First-principles data

PBE+D3(BJ) predicts that YTaBr7Cl [P1] has a mixing enthalpy with respect to P2 YTaCl8 and P2 YTaBr8 of 0.409 meV/atom.
PBE predicts that Au2AlGa3 [Pn-3m] has a mass per unit volume of 8.905 g cm⁻³, an average nearest-neighbor distance ⟨dNN⟩ of 2.672 angstrom, an a-axis length of 6.171 angstrom, a Ga–neighbour distance averaged over the 4 closest atoms of 2.672 angstrom and an Al–neighbour distance averaged over the 4 closest atoms of 2.672 angstrom.
LDA predicts that GeSn3PO7 [Pmm2] (two widely spaced dopants) (remark: doubtful: it includes the strain energy of another functional's geometry) has an E_int of the pair (< 0 for attraction) of 0.579 eV.
PBE gives a RuO2(100) slab [P4_2/mnm] (4.5 Å thick) a WF of 5.4 eV. In the lab, RuO2 (tetragonal, P42/mnm) shows a work function of 5.2 eV.
PBE gives ScAlPb4Nb2O12 [Amm2] a mass per unit volume of 7.933 g cm⁻³, an average nearest-neighbor distance ⟨dNN⟩ of 2.043 angstrom, an a-axis length of 8.093 angstrom, a unit-cell edge length b of 7.971 angstrom, a lattice constant c of 8.297 angstrom and a Sc–neighbour distance averaged over the 5 closest atoms of 2.089 angstrom.
HSE06 predicts that a sheet of BiNbS2Se2 [Pm] (3 layers) has a calculated min. direct gap of 0.548 eV.
LDA gives TiOBr [Pmmn] a V/N of 17 A^3/atom. In experiments on it, the volume is 18.77 Å³/atom (diffraction).
PBE gives Ga2NP [P3m1] (remark: doubtful: it includes the strain energy of another functional's geometry) a formation energy of -0.1 eV atom⁻¹.
PBE+U gives titanium-site vanadium in cubic SrTiO3 [Pm-3m] (dopant: V, 25%) a calculated largest energy gap near the Fermi level of 1.140 eV and a calculated HOMO-LUMO energy gap ΔEHL of 0.000 eV. Measurements on undoped SrTiO3 (Pm-3m) find a band gap of 3.2 eV (bulk).
PBEsol predicts that a VC(11-20) slab [P-6m2] (8.4 Å thick) has an average nearest-neighbor distance ⟨dNN⟩ of 2.001 angstrom, a geometric slab thickness excluding atomic radii of 6.765 angstrom and a smallest interatomic separation of 1.887 angstrom.
rSCAN gives a WGeSi(110) slab [I4mm] (11.5 Å thick) a WF of 4.4 eV.
HSE06@PBE gives a sheet of Ga2SeS [R3m] (3 layers) a calculated min. direct gap of 2.150 eV.